Simulation summary

When Mg15AgO16 [No. 139] is calculated with DFT (r2SCAN), the bulk modulus B0 is 163 GPa.

We ran DFT (r2SCAN) on beta-Ca2SiO4 [P21/c] and found that its bulk modulus B0 is 109 GPa. Experiment gives it a bulk modulus of 103 GPa (powder).

When Nb2Sc2F13 [No. 2] is calculated with DFT (r2SCAN), the bulk modulus B0 is 29 GPa.

We ran r2SCAN+rVV10 on Al2AuZr6 [No. 189] and found that its bulk modulus B0 is 115 GPa.

When InZn2SbN4 [No. 31] is calculated with r2SCAN+rVV10, the bulk modulus B0 is 153 GPa.

We ran DFT (r2SCAN) on Cu12Ni4Tb7CsSi14Sb2 [No. 123] and found that its bulk modulus B0 is 90 GPa.

We ran DFT (r2SCAN) on LaTh2Sc [P4/mmm] and found that its bulk modulus B0 is 46 GPa.

When Al3Ac [No. 194] is calculated with DFT (r2SCAN), the bulk modulus B0 is 62 GPa.

We ran DFT (r2SCAN) on gallia [No. 62] and found that its bulk modulus B0 is 184 GPa. When Ga2O3 (β, C2/m) is measured, the bulk modulus is 185 GPa (single crystal).

We ran DFT (r2SCAN) on ZrHf5N4 [No. 47] and found that its bulk modulus B0 is 210 GPa.

When Th16Ni15CuN32 [No. 87] is calculated with DFT (r2SCAN), the bulk modulus B0 is 187 GPa.

We ran DFT (r2SCAN) on MoNbO4 [No. 2] and found that its bulk modulus B0 is 176 GPa.

We ran DFT (r2SCAN) on TiSn3F12 [P-1] and found that its bulk modulus B0 is 15 GPa.

We ran DFT (r2SCAN) on Sc5O4N2 [No. 164] and found that its bulk modulus B0 is 177 GPa.

We ran r2SCAN+rVV10 on WS4 [No. 15] and found that its bulk modulus B0 is 19 GPa.

We ran DFT (r2SCAN) on Al9Sc7O24 [No. 8] and found that its bulk modulus B0 is 225 GPa.